formula  symmetry  system  method  result  lab value
orthorhombic Mg3SeTe2  Imm2, #44  (010) biaxial strain, ε_∥ = +2.25%, ε_⊥ = 0  DFT-LDA  energy relative to the unstrained cell 7.967 meV/atom; mean in-plane stress, positive in tension 1.988 GPa  -
Ge2Bi2Te5  Cm  -  GGA-PBEsol  formation energy -0.10 eV per atom  Ge2Bi2Te5 (P-3m1): formation enthalpy -210 kJ/mol (powder, 298 K, EMF of concentration cells)
trigonal ordered Cd0.5Hg0.5S  P3m1, #156  [0001] axis strained uniaxially by -2%  Stillinger-Weber (force field)  lowest optical phonon at the zone centre (negative if imaginary) 74.85 cm⁻¹  -
SnP  P-6m2  -  PBE+D3(BJ)  volume 21.8 Å³ per atom  -
KCo4SbO7  Cmc21  -  PBE+U  largest spin moment on one atom 2.650 μB  -
HfGeO4  Pmmm  -  MACE-MPA-0 (machine-learned potential)  volume 11.4 Å³ per atom  HfGeO4 (I41/a): volume 10.34 Å³/atom (diffraction)
trigonal TiSiO4  P-3m1, #164  -  GGA-PBEsol  calculated band gap 3.25 eV  -
trigonal ordered GaSe0.75S0.25  P3m1, #156  -  r2SCAN+D3(BJ)  calculated smallest direct gap 1.406 eV  -